DFT results

ordered Si0.5Sn0.5 (11-20) surface [P63mc], film thickness: 8.5 Å, termination: H
functional: MS2
computed lowest direct bandgap: 2.150 eV

ω-titanium (10-10) surface, t_film = 6.6 Å
functional: GGA-PBE
mean nearest-neighbour (NN) spacing: 2.593 Å
film thickness (nucleus to nucleus): 4.897 Å
closest atom–atom distance: 2.534 Å

tungsten sulfide selenide (WSeS) [P-6m2], P dopant on a S site (site 2 of 2), 1-in-12 replacement
functional: PBE+D3(BJ)
lattice parameter a: 3.221 Å
cell length c: 24.73 Å
mean distance between the dopant and its 3 nearest neighbours: 2.436 Å
relative change in volume per atom: -0.449 %

PbGeSSe (100) surface [Pmn21], t_film = 4.1 Å
functional: HSE
electron affinity (EA): 3.38 eV

ordered AlAs0.5Sb0.5 [R3m], neutral Sb-site vacancy, 28-site supercell
functional: revTPSS
maximum local spin moment: 0.051 Bohr magnetons

Li2NbBiO6 (11-20) surface [R-3], t_film = 5.3 Å
functional: MACE-MPA-0 (machine-learned potential)
specific surface energy: 0.67 J/m2

δ-WN [P-6m2], neutral O interstitial, 36-atom cell
functional: GGA-PBEsol
electronic density of states near the Fermi level (within about 0.4 eV): 0.430 states/eV per atom

W2Se3Te [C2/m]
functional: PBE+D3(BJ)
heat of formation: -0.42 eV per atom

Mn3Zn2Al (110) surface [P4/mmm], t_film = 7.8 Å
functional: AM05
net spin moment: 1.52 μB/atom

SbI3, sheet
functional: WC
electron affinity (EA): 4.09 eV

B3BiAsSb [P3m1]
functional: PET-OMat-S (machine-learned potential)
volume per atom: 17.8 Å3/atom

ScHfRu2 [P4/mmm]
functional: PET-OMAD-S (machine-learned potential)
incompressibility: 164 GPa

Sc4Y3N7 [C2/m], neutral F interstitial, 42-atom cell, from the pure elements
functional: SevenNet-0+D3(BJ) (machine-learned potential)
E_f: -1.28 eV

marcasite iron ditelluride [Pnnm], neutral O interstitial defect, Te-rich limit, 24-atom supercell
functional: r²SCAN
E_f: 0.15 eV

Sn2Si4C5Ge [P3m1], neutral H interstitial, 36-atom cell
functional: DFT-LDA
electronic density of states near the Fermi level (within about 0.4 eV): 0.084 states/eV per atom

ordered WS0.5Se1.5 [P3m1], neutral W-on-Se antisite defect (site 3 of 3), 24-site supercell
functional: rev-vdW-DF2
average nearest-neighbor outward relaxation at the defect site: -0.088 Å
maximum change in position of a host atom: 0.088 Å

CSi5 [C2/m], As substituting for C, 1 in 6
functional: DFT-LDA
electronic density of states near the Fermi level (within about 0.4 eV): 0.105 states/eV per atom

Y4AgHg2In (11-20) surface [R-3m], t_film = 5.2 Å
functional: r²SCAN+rVV10
remark: doubtful
electronic density of states near the Fermi level (within about 0.2 eV): 1.135 states/eV per atom

digallium trisulfide (Ga2S3) [R-3], (11-20) facet, t_film = 12.4 Å
functional: HSE06@PBE
remark: doubtful: the cells may differ in a second way, such as a distortion that only some of them made, so their differences needn't come from the stated change
computed lowest direct bandgap: 2.684 eV
experiment: bulk Ga2S3 (monoclinic, Cc): band gap = 3.05 eV (single crystal, 300 K, thermoreflectance)

ordered Ge0.7Si0.3 [Cm], neutral Ge-on-Si antisite defect (site 2 of 3), Si-rich limit, 30-atom supercell
functional: PET-OMAD-S (machine-learned potential)
E_f: -0.05 eV

Sc3Sb2AsSe3Te6, 2D form
functional: GGA-PBE
remark: doubtful: the cell and its end members may not have kept one structure
mixing enthalpy ΔH_mix with respect to ScSbSeTe2 and ScAsSeTe2 in the same 2D structure: -0.876 meV atom⁻¹

CoNiGeSi [Pmm2]
functional: r²SCAN
heat of formation: -0.19 eV per atom

InGaS2 [R3m], sheet, 1 layer
functional: DFT-LDA
remark: doubtful
electron affinity (EA): 4.23 eV

thallium bismuth ditelluride (TlBiTe2) [R-3m]
functional: GGA-PBE
computed lowest direct bandgap: 0.248 eV